Computed values

Within PBE+D3(BJ), the zinc oxide ZnO is found to have a density of 5.599 g/cm³, a mean distance to the nearest neighbour of 1.985 Å, a lattice constant a of 3.256 Å, a lattice constant c of 5.257 Å and a shortest distance from Zn to another atom of 1.985 Å. As measured, it has a density of 5.61 g/cm³ (bulk) and a = 3.25, c = 5.206 Å (wurtzite, powder, biosynthesised at pH 12, crystallite size about 15 nm, X-ray diffraction).
Within DFT-PBE, tetragonal GeSb2Se4 (No. 119) (under 0.5 GPa) is found to have a change in volume of -0.957 %.
Within MEAM (force field), rhombohedral CSi7 (No. 146) (-1.5% [11-20] uniaxial strain) is found to have an energy relative to the unstrained cell of -17.86 meV/atom and a uniaxial stress, positive in tension of -2.349 GPa.
orthorhombic hafnium tin oxide HfSnO4 (No. 65) was studied in LAK (remark: doubtful: it includes the strain energy of another functional's geometry), where its energy relative to the P-4m2 structure equals -112.9 meV/atom.
tetragonal magnesium manganese antimonide MgMnSb2 (No. 129) was studied in DFT-PBEsol, where its magnetic moment equals 0.00 μB/atom.
Within DFT-PBE, orthorhombic TaMo intermetallic (No. 65) is found to have a density of 13.61 g/cm³, a mean distance to the nearest neighbour of 2.762 Å, a lattice constant a of 3.232 Å, a lattice constant b of 4.666 Å, a lattice constant c of 4.479 Å and a mean distance from the Ta site to its 8 nearest neighbours of 2.800 Å.
An isolated sheet of ordered MoSe0.5S1.5 (-0.8% in-plane biaxial strain) was studied in DFT-PBE, where its electron effective mass equals 0.53 m_e.
Within DFT-HSE06, c-BAs ([110], [001] shear strain component = +1.12%) is found to have a calculated smallest direct gap of 4.029 eV. In experiments on unstrained BAs (zinc blende, F-43m), the smallest direct gap is 4.12 eV (300 K, spectroscopic ellipsometry).